We ran PBE on LuScMn₁₂P₇ (space group Pm) and found that its magnetic moment is 0.23 Bohr magnetons per atom. We ran r2SCAN on NaSnFe2F9 (space group C2/c) and found that its magnetic moment is 0.00 Bohr magnetons per atom. When yavapaiite-type BaMoP₂O₈ is calculated with r²SCAN+rVV10, the magnetic moment is 0.17 Bohr magnetons per atom. We ran PBE+U on Ba₂NiCo₂O₆ (space group R-3m) and found that its magnetic moment is 0.00 Bohr magnetons per atom. We ran r²SCAN+D3(BJ) on CrI2 (space group P21) (+1.5% biaxial strain in the (010) plane) and found that its magnetic moment is 0.00 Bohr magnetons per atom. We ran r2SCAN on Hf₂ZrCrN₄ (space group Pmm2) and found that its magnetic moment is 0.37 Bohr magnetons per atom. When CsNa₃V₂F₁₂ (space group P-4m2) is calculated with r2SCAN, the magnetic moment is 0.11 Bohr magnetons per atom. When MnCo₆ (space group Cmcm) is calculated with PBEsol (remark: doubtful), the magnetic moment is 0.88 Bohr magnetons per atom. When RhCo (space group R-3m) is calculated with r2SCAN, the magnetic moment is 1.41 Bohr magnetons per atom. We ran PBE on Mn16HgAl12 (space group I-43m) and found that its magnetic moment is 1.61 Bohr magnetons per atom. We ran r2SCAN on RuCoNi (space group C2/m) (uniaxially strained by +1.5% along [010]) and found that its magnetic moment is 1.02 Bohr magnetons per atom. We ran PBE on Cu2SiO4 (space group I41/amd) (+2.4% biaxial strain in the (001) plane, other dimensions held) and found that its magnetic moment is 0.27 Bohr magnetons per atom. When FePtNi₆ (space group P4/mmm) (uniaxially strained by +1% along [110]) is calculated with PBE, the magnetic moment is 0.86 Bohr magnetons per atom. When CrNbS4 (space group Cmmm) (spins alternating (110) planes) is calculated with PBEsol, the magnetic moment is 0.00 Bohr magnetons per atom. When LuTiAl₂O₆ (space group P4/mmm) (pressure: 6 GPa) is calculated with PBEsol, the magnetic moment is 0.10 Bohr magnetons per atom. We ran revTPSS on Pb2BiVO6 (space group P4/mmm) (remark: not the ground state) and found that its magnetic moment is 0.10 Bohr magnetons per atom. We ran PBE on TiNbO₄ (space group I-4m2) (biaxially strained by +1.6% in the (001) plane) and found that its magnetic moment is 0.10 Bohr magnetons per atom. When lacunar spinel Mo₄GaSe₈ is calculated with r2SCAN, the magnetic moment is 0.08 Bohr magnetons per atom. We ran MS2 on hexagonal ferrous telluride and found that its magnetic moment is 0.69 Bohr magnetons per atom. When face-centered cubic cobalt metal is calculated with optB86b-vdW, the magnetic moment is 1.62 Bohr magnetons per atom. In experiments on it, the net moment is 1.75 μB/atom (extrapolated to 0 K, by extrapolation from cubic alloys). When CrVS₄ (space group P-6m2) (+6.75% shear deformation between [11-20] and [0001]) is calculated with LDA, the magnetic moment is 0.00 Bohr magnetons per atom. We ran PBEsol on Fe₃CoPdCu (space group Amm2) and found that its magnetic moment is 1.65 Bohr magnetons per atom. When Fe₃Co₄Pt₅ (space group Pmmm) is calculated with optB86b-vdW, the magnetic moment is 1.45 Bohr magnetons per atom. We ran r2SCAN on BaCo3Ru4O12 (space group Im-3) and found that its magnetic moment is 0.55 Bohr magnetons per atom.